DFT results

Within r²SCAN, CrGaIr2O8 (No. 71) is found to have an electronic density of states near the Fermi level (within about 0.4 eV) of 0.353 states/eV per atom, a spin polarisation near the Fermi level of -4.69 %, a highest Γ-point phonon frequency of the simulation cell of 775.5 cm-1, a maximum local spin moment of 2.179 μ_B and a mixing enthalpy with respect to Cmmm IrGaO4 and Cmmm IrCrO4 of -5.528 meV atom⁻¹.

Ag2AuIn6Ni3 (No. 148) was studied in optB86b-vdW, where its electronic density of states near the Fermi level (within about 0.4 eV) equals 0.477 states/eV per atom.

Mg2Rh (No. 12) was studied in OFR2, where its electronic density of states near the Fermi level (within about 0.4 eV) equals 0.337 states/eV per atom.

RhV (No. 63) was studied in LDA (VWN), where its electronic density of states near the Fermi level (within about 0.4 eV) equals 0.991 states/eV per atom.

Pd3Pt6ScY2 (No. 12) ((010) in-plane biaxial strain of +1.5%) was studied in HSE, where its electronic density of states near the Fermi level (within about 0.4 eV) equals 0.460 states/eV per atom, its strain energy equals 7.166 meV atom⁻¹ and its mean in-plane stress σ∥ (positive = tensile) equals 4.590 GPa.

Within HSE, CGeSn2 (No. 156) is found to have an electronic density of states near the Fermi level (within about 0.4 eV) of 0.117 states/eV per atom.

ScNi3Al4 (Im-3m) was studied in r²SCAN, where its electronic density of states near the Fermi level (within about 0.4 eV) equals 0.746 states/eV per atom.

BePbSb2 (No. 122) was studied in HSE, where its electronic density of states near the Fermi level (within about 0.4 eV) equals 0.074 states/eV per atom.

Ir2ScZr (No. 12) was studied in r²SCAN, where its electronic density of states near the Fermi level (within about 0.4 eV) equals 0.539 states/eV per atom and its highest Γ-point phonon frequency of the simulation cell equals 274.9 cm-1.

In the lab, Mn3Sn (hexagonal, AB-stacked breathing kagome, P63/mmc) shows an ordered moment of 3 μB (for Mn, neutron diffraction). Mn3Sn (No. 99) was studied in r2SCAN+SOC, where its electronic density of states near the Fermi level (within about 0.4 eV) equals 0.641 states/eV per atom, its maximum local spin moment equals 3.365 μ_B and its magnitude of the largest atomic orbital magnetic moment equals 0.015 μ_B.

Within AM05, Au2BiSbSr2 (No. 115) is found to have an electronic density of states near the Fermi level (within about 0.4 eV) of 0.135 states/eV per atom.

HfScCo (Ima2) was studied in HSE, where its electronic density of states near the Fermi level (within about 0.4 eV) equals 0.773 states/eV per atom and its highest Γ-point phonon frequency of the simulation cell equals 253.5 cm-1.

Within HSE, O3Ti2Zr4 (No. 12) is found to have an electronic density of states near the Fermi level (within about 0.4 eV) of 0.247 states/eV per atom, a highest Γ-point phonon frequency of the simulation cell of 463.5 cm-1 and a mixing enthalpy with respect to P-3m1 Ti2O and P-3m1 Zr2O of 64.53 meV atom⁻¹.

AlCo2NiPtSi (No. 24) ((100) in-plane biaxial strain of -1.5%) was studied in HSE, where its electronic density of states near the Fermi level (within about 0.4 eV) equals 0.488 states/eV per atom, its strain energy equals 5.650 meV atom⁻¹ and its mean in-plane stress σ∥ (positive = tensile) equals -4.598 GPa.

ordered Sc3Al0.5Ga0.5Si2 (No. 12) was studied in r²SCAN, where its electronic density of states near the Fermi level (within about 0.4 eV) equals 0.508 states/eV per atom, its highest Γ-point phonon frequency of the simulation cell equals 389.2 cm-1 and its mixing enthalpy with respect to Immm Sc3AlSi2 and Immm Sc3GaSi2 equals 0.115 meV atom⁻¹.

Within r²SCAN, Hf2N6Ti3Zr (No. 12) (P = 9 GPa) is found to have an electronic density of states near the Fermi level (within about 0.4 eV) of 0.369 states/eV per atom.

CoMo4Nb6Ru (No. 139) was studied in r2SCAN+rVV10, where its electronic density of states near the Fermi level (within about 0.4 eV) equals 0.668 states/eV per atom, its spin polarisation near the Fermi level equals 10.22 % and its maximum local spin moment equals 1.652 μ_B.

AsFe2PSr (No. 107) was studied in TPSS, where its electronic density of states near the Fermi level (within about 0.4 eV) equals 0.669 states/eV per atom.

Within r²SCAN, CuPd3Ni4 (R-3m) is found to have an electronic density of states near the Fermi level (within about 0.4 eV) of 0.781 states/eV per atom, a spin polarisation near the Fermi level of -59.65 %, a highest Γ-point phonon frequency of the simulation cell of 294.9 cm-1, a maximum local spin moment of 0.928 μ_B and a mixing enthalpy with respect to R-3m PdNi and R-3m CuNi of 13.55 meV atom⁻¹.

Within r²SCAN, Ba3S6Ti2 (No. 139) (+1% (001) biaxial strain, out-of-plane dimension fixed) is found to have an electronic density of states near the Fermi level (within about 0.4 eV) of 0.551 states/eV per atom, a spin polarisation near the Fermi level of 72.95 % and a maximum local spin moment of 0.655 μ_B.

YTaAs (I4/mmm) was studied in r²SCAN (remark: doubtful), where its electronic density of states near the Fermi level (within about 0.4 eV) equals 0.552 states/eV per atom.

Within r2SCAN+SOC, Hf3ZrTa4N4 (I4mm) is found to have an electronic density of states near the Fermi level (within about 0.4 eV) of 0.426 states/eV per atom and a mixing enthalpy with respect to P4/nmm ZrTaN and P4/nmm HfTaN of 1.053 meV atom⁻¹.

Al2Co (No. 225) was studied in HSE, where its electronic density of states near the Fermi level (within about 0.4 eV) equals 0.463 states/eV per atom.

Within r2SCAN+rVV10, NbSe4Te (No. 15) is found to have an electronic density of states near the Fermi level (within about 0.4 eV) of 0.483 states/eV per atom.